Calculated properties

r2SCAN gives the GeSnW (100) surface (#12) (17.3 Å slab) a computed E_gap of 0.0 eV.
PBE0@PBE predicts that a (111) slab of trimagnesium diphosphide (Mg3P2) (#224) (10.4 Å slab) has a computed E_gap of 2.7 eV. In the lab, bulk Mg3P2 (Ia-3) shows a band gap of 1.6 eV (approximate value).
PET-OMAD-S (machine-learned potential) predicts that the D022 zirconium trialuminide (100) surface (5.9 Å slab) has a specific surface energy of 1.8 J/m².
PBEsol gives the (100) surface of AlB2N3 (I-4m2) (8.1 Å film) a nearest-neighbor distance averaged over all atoms of 1.588 Å, a slab thickness between the outermost nuclei of 6.965 Å and a shortest interatomic distance d_min of 1.492 Å.
LDA predicts that a Cd substitutional on In in Ga3InSe3Te (#156) (on 1 of 4 sublattice sites) (remark: doubtful: the moment doesn't fit the electron count, so bands are partly filled on this k-mesh) has a computed electronic gap between occupied and empty levels of 0.000 eV.
PBE gives Cd2Cl5IMg4P2 (#139) a volume per atom of 23 Å³/atom.
LDA gives W3Ge2Si4 (C2/m) (remark: doubtful) a DOS near EF (about ±0.2 eV) of 0.123 states/eV per atom.
PBEsol gives the sodium lithium oxide Na3LiO2 (#224) an average high-frequency dielectric constant of 3.152, a directionally averaged long-wavelength refractive index of 1.775 and a linear birefringence (e-ray index minus o-ray index) of 0.000.
PBE predicts that the lutetium scandium telluride LuSc7Te (#174) has a volume per atom of 25 Å³/atom.
PBEsol predicts that chalcopyrite silver gallium ditelluride has a modulus of rigidity (Hill average) of 18.12 GPa, a Hill Young's modulus EH of 48.41 GPa, a stiffness matrix element C11 of 65.70 GPa, a stiffness matrix element C12 of 41.67 GPa, a stiffness matrix element C13 of 41.48 GPa and a stiffness matrix element C33 of 61.97 GPa.
HSE06@PBE gives the (11-20) surface of MgZnO2 (R-3m) (9.0 Å film) a computed minimum direct band gap of 2.880 eV. As measured, MgZnO2 (alloy, P63mc) has a band gap of 4.5 eV (film).
r2SCAN gives a neutral H interstitial defect in manganese diselenide (MnSe2) (#205) (calculated in a cell of 24 atoms) (remark: not the ground state) a DOS near EF (about ±0.4 eV) of 0.522 states/eV per atom, a near-EF spin polarization of -9.24 %, a net μ_spin per cell of 22.41 μB and a maximum atom-resolved spin moment of 3.191 μB.